First-principles data

Crystal & Symmetry & Case & Theory & Volume [Å³ per atom] & measured \\
\hline
Sr2CaTi3O9 & Cmmm & - & LDA & 11.4 & - \\
orthorhombic Ni$_3$Zn$_3$GaSb & Amm2 & at a pressure of 8 GPa & SevenNet-l3i5 (machine-learned potential) & 13.3 & - \\
tetragonal La$_3$FeAl$_2$O$_9$ & P4/mmm & at a pressure of 8 GPa & PBEsol & 10.5 & - \\
γ-Co$_2$SiO$_4$ & - & ε$_{biax}$ = -0.5% in the (001) plane & PBE & 9.6 & unstrained Co2SiO4 (Pnma): volume = 10.57 Å³/atom (diffraction) \\